First-principles data

* ZnS (space group P6<sub>3</sub>mc), pressure: 5 GPa: DFT-PBEsol mean electron effective mass 0.18 electron masses [observed: ZnS (phase not stated) at ambient pressure: electron mass 0.28 m_e (300 K)]
* Pb3MgHg2Te6 (space group Cmmm), at 8 GPa: DFT-PBEsol volume 26.6 Å³ per atom
* C<sub>2</sub>As<sub>2</sub>F<sub>12</sub>N<sub>2</sub>Te<sub>4</sub> (space group P2<sub>1</sub>/c): BEEF-vdW calculated band gap 1.55 eV
* In<sub>3</sub>GaSb<sub>4</sub> (space group I-42m), under uniaxial strain of +2% in the [110] direction, other dimensions fixed: MS1 calculated band gap 0.00 eV
* Mg<sub>4</sub>S<sub>2</sub>SeTe (space group P3m1), (0001)-plane biaxial strain: -2%: DFT-PBEsol (remark: doubtful) mean electronic relative permittivity 4.796, long-wavelength refractive index (mean over directions) 2.190
* Au<sub>7</sub>Ag<sub>2</sub>In<sub>2</sub> (space group C2/m), ε_[001] = +0.5%, uniaxial: MACE-MPA-0 (machine-learned potential) energy relative to the unstrained cell 0.069 meV/atom, uniaxial stress, positive in tension 0.223 GPa
* SrCaMo<sub>2</sub>O<sub>8</sub> (space group I-4): DFT-PBEsol mean electron effective mass 2.65 electron masses
* W<sub>2</sub>CoPtSi<sub>2</sub> (space group R-3m): vdW-DF-C09 density of states within about 0.2 eV of the Fermi level 0.800 states/eV per atom
* CO<sub>2</sub> (space group P4<sub>2</sub>/mnm), pressure: 1.5 GPa: rVV10 volume 12.6 Å³ per atom [observed: CO2 (Pa-3) at ambient pressure: volume 14.82 Å³/atom (150 K, diffraction)]
* InAl<sub>3</sub>P<sub>2</sub>Sb<sub>2</sub> (space group Cmm2): DFT-r2SCAN calculated smallest direct gap 0.845 eV
* Pb<sub>2</sub>Cd<sub>3</sub>SeTe<sub>4</sub> (space group I4mm), pressure: 4.5 GPa: MACE-MPA-0 (machine-learned potential) volume 28.2 Å³ per atom
* Hg3Zn5S5Se3 (space group P3m1), +1% biaxial strain in the (0001) plane: DFT-r2SCAN energy relative to the unstrained cell 1.457 meV/atom, mean in-plane stress, positive in tension 1.065 GPa